Cs2Cu2TiSe4 (P42/mcm): calculated and measured properties

Volume: calculated: PET-MAD-S 1.6 (machine-learned potential) 27.48 Å³/atom; DFT (PBE) 28.35 Å³/atom; CHGNet 0.3.0 (machine-learned potential) 28.32 Å³/atom; DFT (r2SCAN) 27.63 Å³/atom; HSEsol 26.74 Å³/atom; DFT (PBEsol) 26.41 Å³/atom; r2SCAN+rVV10 26.85 Å³/atom | measured: 27.08 Å³/atom (153 K, diffraction)
Lattice constant a: calculated: DFT (PBEsol) 5.781 Å | measured: 5.852 Å (153 K, diffraction)
Lattice constant c: calculated: DFT (PBEsol) 14.21 Å | measured: 14.234 Å (153 K, X-ray diffraction)